Computed values

r²SCAN + SOC predicts that rhombohedral LaGaPo2 (R-3m) has a SOC-corrected r2SCAN band gap of 0.36 eV.

r²SCAN + SOC gives rhombohedral FrRbI2 (R-3m) a SOC-corrected r2SCAN band gap of 3.96 eV.

r²SCAN + SOC gives orthorhombic Cs8Sb2Te (Immm) a SOC-corrected r2SCAN band gap of 0.82 eV.

r²SCAN + SOC gives LiNb3O8 (Cm) a SOC-corrected r2SCAN band gap of 2.76 eV. As measured, LiNb3O8 (P21/c) has a band gap of 3.71 eV (powder, diffuse reflectance).

r²SCAN + SOC predicts that rhombohedral Tl2BiInBr6 (R3) has a SOC-corrected r2SCAN band gap of 1.24 eV.

r²SCAN + SOC gives monoclinic Zr2Ir2BiSb (Pm) a SOC-corrected r2SCAN band gap of 1.07 eV.

r²SCAN + SOC gives CsZrBS4 (P21/m) a SOC-corrected r2SCAN band gap of 1.49 eV.

r²SCAN + SOC predicts that cubic Fr2TlRhF6 (Fm-3m) has a SOC-corrected r2SCAN band gap of 2.28 eV.

r²SCAN + SOC gives triclinic C11H8O3 (P-1) a SOC-corrected r2SCAN band gap of 2.79 eV.

r²SCAN + SOC gives monoclinic RbNaMgO2 (C2/c) a SOC-corrected r2SCAN band gap of 3.44 eV.

r²SCAN + SOC predicts that FrAgF6 (R-3m) has a SOC-corrected r2SCAN band gap of 1.89 eV.

r²SCAN + SOC gives wolframite-type GaTaO4 (P2/c) a SOC-corrected r2SCAN band gap of 4.08 eV. When it is measured, the band gap is 4.61 eV (powder, diffuse reflectance).

r²SCAN + SOC gives orthorhombic C4H4N2O2 (Pbca) a SOC-corrected r2SCAN band gap of 4.89 eV.

r²SCAN + SOC predicts that CuMgScS3 (P21/m) has a SOC-corrected r2SCAN band gap of 0.71 eV.

r²SCAN + SOC gives RbKTiCl6 (P312) a SOC-corrected r2SCAN band gap of 2.61 eV.

r²SCAN + SOC gives monoclinic LaBSe3 (P21/c) a SOC-corrected r2SCAN band gap of 1.25 eV.